Within GGA-PBEsol, HgZn3S3Se (R3m) is found to have a lowest zone-center optical phonon frequency (negative if imaginary) of 28.35 cm⁻¹.
Nb2Mn3Ge (R-3m) was studied in HSE (remark: doubtful; without LO-TO splitting), where its highest optical phonon frequency at Γ equals 384 cm⁻¹.
Sr2LaNbO6 (R-3) was studied in r2SCAN+D3(BJ), where its formation enthalpy equals -3.32 eV atom⁻¹.
Within HSE, Rb3Cr3Se2S4 (P1) is found to have a magnetic moment per atom of 0.75 μB/atom.
Al3Si2N3O4 (I-4m2) was studied in GGA-PBEsol (remark: without LO-TO splitting), where its highest optical phonon frequency at Γ equals 1017 cm⁻¹.
VNi3 (I4/mmm) (keeping the TaNi3 lattice) was studied in DFT-LDA, where its average Fermi velocity equals 2.456 10⁵ m/s and its largest local magnetic moment (spin contribution) equals 0.000 μ_B.
Ta3Mo2 (R-3m) was studied in EAM (force field), where its lowest zone-center optical phonon frequency (negative if imaginary) equals 117.5 cm⁻¹.
In2AsN (P4/mmm) (under 4 GPa) was studied in PET-OMat-S (machine-learned potential), where its lowest zone-center optical phonon frequency (negative if imaginary) equals -175.4 cm⁻¹.
Within SevenNet-l3i5 (machine-learned potential), BaMoSbO6 (P312) is found to have a lowest zone-center optical phonon frequency (negative if imaginary) of -123.0 cm⁻¹.
Within MS1, half-Heusler MgPtSb (F-43m) is found to have a calculated bandgap energy of 0.00 eV.
Within HSE12s, BaPdZn2In (Imm2) (at 2 GPa) is found to have a calculated bandgap energy of 0.00 eV.
ZnHfN2 (P3m1) was studied in B1WC, where its calculated direct gap Eg,dir equals 3.705 eV.
Within SevenNet-0 (machine-learned potential), HgZn2CdSSe3 (Cm) is found to have a polycrystalline shear wave velocity of 1.650 km s⁻¹ and a Debye temperature (elastic) of 186.9 K.
Within BEEF-vdW, ZrVCu (Imma) is found to have a DOS near EF (about ±0.2 eV) of 1.564 states/eV per atom.
Within HSEsol, HgTlAlSeTe3 (P1) is found to have a lowest zone-center optical phonon frequency (negative if imaginary) of 38.20 cm⁻¹.
In experiments on Eu2O2Se (P-3m1), a = 3.902 Å (single crystal, 100 K, single-crystal X-ray diffraction). Eu2O2Se (P-3m1) was studied in GGA-PBEsol, where its cell parameter a equals 3.867 Å, its lattice parameter c equals 6.935 Å, its D_calc equals 7.672 g/cm³, its mean nearest-neighbour distance equals 2.444 Å, its smallest first-neighbour distance of europium equals 2.301 Å and its longest center-to-vertex distance in the Eu coordination polyhedron equals 2.324 Å.
Zr3PdPt2Zn3In3 (Imm2) was studied in GGA-PBEsol, where its DOS near EF (about ±0.4 eV) equals 0.374 states/eV per atom.
Within DFT-LDA, Ta2WVS8 (Pmm2) is found to have a magnetic moment per atom of 0.04 μB/atom.
Within BEEF-vdW, HgSnAsSb (R3m) is found to have a calculated bandgap energy of 0.00 eV.
Within HSE, Ca3WO6 (P2_1/c) ((100)-plane biaxial strain: +1.2%) is found to have a lowest zone-center optical phonon frequency (negative if imaginary) of 75.52 cm⁻¹.
InGa3P3As (R3m) was studied in HSE, where its cell parameter a equals 3.970 Å, its lattice parameter c equals 39.21 Å, its D_calc equals 4.579 g/cm³, its mean nearest-neighbour distance equals 2.411 Å, its smallest first-neighbour distance of gallium equals 2.371 Å and its longest center-to-vertex distance in the Ga coordination polyhedron equals 2.442 Å.
ZrZnIn2 (P4/mmm) was studied in GGA-PBEsol, where its c13 equals 63.53 GPa, its c33 equals 168.2 GPa, its c44 equals 59.24 GPa, its Poisson's ratio (Hill) equals 0.256, its vL (polycrystal) equals 4.561 km s⁻¹ and its polycrystalline shear wave velocity equals 2.612 km s⁻¹.
Ag10InSn (C2/m) ((001)-plane biaxial strain: -1.5%) was studied in HSE (remark: doubtful), where its strain-induced change in total energy equals 0.886 meV atom⁻¹.
Within DD-RSH-CAM, Lu2NbPO8 (P-42m) is found to have a calculated bandgap energy of 6.41 eV.